Computed values

tetragonal Cu-Pd-Cd compound CuPd5Cd2 in I4/mmm, No. 139 was studied in DFT-r2SCAN, where its ΔH_f equals -0.3 eV/atom. Within DFT-r2SCAN, orthorhombic Ru-Ni-Ag-Al compound RuNiAg5Al in Pmm2, No. 25 is found to have a ΔH_f of 0.2 eV/atom. trigonal zinc platinum fluoride (ZnPtF6) in P-31c, No. 163 was studied in TM (remark: doubtful: it includes the strain energy of another functional's geometry), where its ΔH_f equals -1.8 eV/atom. tetragonal BaRu2SiP in I4mm, No. 107 was studied in r2SCAN-L, where its ΔH_f equals -0.8 eV/atom. Within DFT-PBEsol, tetragonal scandium aluminum gallium oxide (Sc6AlGaO) in P4/nmm, No. 129 is found to have a ΔH_f of -1.0 eV/atom. cubic RaSrCaFeO6 in F-43m, No. 216 was studied in DFT-HSE06 (remark: doubtful: it includes the strain energy of another functional's geometry), where its ΔH_f equals -2.0 eV/atom. MnRuSe2 in P-4m2 was studied in MS0 (remark: doubtful: it includes the strain energy of another functional's geometry), where its ΔH_f equals -0.3 eV/atom. tetragonal Sc-Cu-Li compound Sc3Cu2Li in P4/mmm, No. 123 was studied in DFT-PBEsol, where its ΔH_f equals -0.1 eV/atom. Within DFT-HSE06, hexagonal CsHgNO3Cl2 in P6_3/mmc, No. 194 (remark: doubtful: it relaxed to a cell whose proportions differ from the given one's by over 8%) is found to have a ΔH_f of -0.9 eV/atom. orthorhombic Au2ZnGeSe4 in Pmn2_1, No. 31 was studied in DFT-HSE06, where its ΔH_f equals -0.3 eV/atom. monoclinic Ti-Ta-W compound Ti2TaW6 in C2/m, No. 12 was studied in DFT-r2SCAN, where its ΔH_f equals -0.1 eV/atom. Within LAK, Hf4MgN2Se in P-6m2 (remark: doubtful: it includes the strain energy of another functional's geometry) is found to have a ΔH_f of -1.1 eV/atom. Within DFT (LDA), Sb2OS2 in C2/m (remark: doubtful: it includes the strain energy of another functional's geometry) is found to have a ΔH_f of -0.8 eV/atom. Within rSCAN, orthorhombic zinc aluminate (ZnAl2O4) in Cmcm, No. 63 (remark: doubtful: it includes the strain energy of another functional's geometry) is found to have a ΔH_f of -2.7 eV/atom. When ZnAl2O4 (cubic, Fd-3m) is measured, the formation enthalpy is -2071.1 kJ/mol, or -3.0665 eV/atom (298 K). Within vdW-DF-cx, monoclinic lead arsenide (PbAs) in C2/m, No. 12 (remark: doubtful: it includes the strain energy of another functional's geometry) is found to have a ΔH_f of 0.1 eV/atom. monoclinic palladium arsenide (Pd5As) in C2/m, No. 12 was studied in mBEEF (remark: doubtful: it includes the strain energy of another functional's geometry), where its ΔH_f equals -0.3 eV/atom. tetragonal sodium calcium iridium hydride (NaCaIrH6) in P4/nmm, No. 129 was studied in DFT-r2SCAN, where its ΔH_f equals -0.6 eV/atom. Within DFT-r2SCAN, monoclinic beryllium copper gallium sulfide (BeCuGaS3) in Cc, No. 9 is found to have a ΔH_f of -0.9 eV/atom. monoclinic Zn4S2SeTe in Pm, No. 6 was studied in DFT-HSE06, where its ΔH_f equals -0.8 eV/atom. Within DFT-r2SCAN, monoclinic calcium iron iridium germanide (CaFeIrGe2) in C2, No. 5 is found to have a ΔH_f of -0.5 eV/atom. rhombohedral Pb4ZnSeTe4 in R3m, No. 160 was studied in DFT-r2SCAN, where its ΔH_f equals -0.5 eV/atom. Within PET-OMat-S (machine-learned potential), monoclinic VPt2Se3Te3 in Cm, No. 8 (remark: doubtful: it includes the strain energy of another functional's geometry) is found to have a ΔH_f of -0.4 eV/atom. Within DFT-r2SCAN, tetragonal copper zinc tin sulphide (Cu2ZnSnS4) in P-42c, No. 112 is found to have a ΔH_f of -0.6 eV/atom. Experimentally, Cu2ZnSnS4 (I-4) has a formation enthalpy of -468 kJ/mol (at 298 K, by reaction calorimetry from simple sulphides). Si2Te in Cmcm was studied in mBEEF (remark: doubtful: it includes the strain energy of another functional's geometry), where its ΔH_f equals 0.0 eV/atom.